formula	symmetry	case	functional	remark	result	measured
CaPt2AlSi	P4/nmm	(112) facet	r²SCAN	-	work function 4.0 eV	-
Rh4Ge	Cmmm	-	r²SCAN	-	density 10.76 g/cm³; energy above competing phases 193 meV/atom; cohesive energy 5.22 eV/atom; states at Fermi level 1.18 per eV per atom	-
Rb3K3Zn4Sn3Se13	R3m	-	HSE06	-	theoretical least direct gap 2.44 eV; theoretical band gap with spin-orbit coupling 2.31 eV	Rb3K3Zn4Sn3Se13 (trigonal): band gap = 2.6 eV (single crystal)
AlB2-type scandium diboride	-	-	r²SCAN	-	bulk modulus 196 GPa	bulk modulus = 196 GPa (powder, high-pressure X-ray diffraction)
NiRuS4	P21/c	oxygen at an interstitial site (O_i)	r²SCAN	-	binding energy of one added O atom -0.28 eV; volume that one added O atom takes up 11.5 Å³; change of the cell's net moment with one O atom added 0.00 μB	-
I-Cu2MoS4	I-42m	-	r2SCAN+rVV10	-	magnetic moment 0.0 μB/atom	-
La3Nb8O24	C2/m	-	r2SCAN+rVV10	-	shear modulus 77 GPa; Young's modulus 205 GPa	-
praseodymium phosphate (PrPO4)	P21/c	(010) facet	HSE06, as a correction to r2SCAN+rVV10	4f levels left out	ionisation energy by HSE06 8.25 eV; electron affinity by HSE06 at the most stable face 0.75 eV	-
NbBe16Sn7Ge8As32	P-4	-	r²SCAN	the magnetic order is undecided	largest atomic moment 0.57 μB; magnetisation 0.01 T; lead of parallel spins over the best other order 0.0 meV per magnetic atom	-
LuMoO4	P2/c	no spin	r²SCAN	-	density 7.97 g/cm³; cohesive energy 6.40 eV/atom; states at Fermi level 0.452 per eV per atom	-
Mn3Ni	P63/mmc	-	r²SCAN	-	bulk modulus 113 GPa	-
BaLa2Te4	Pnma	(001) facet	r²SCAN	-	ionization potential 5.5 eV	-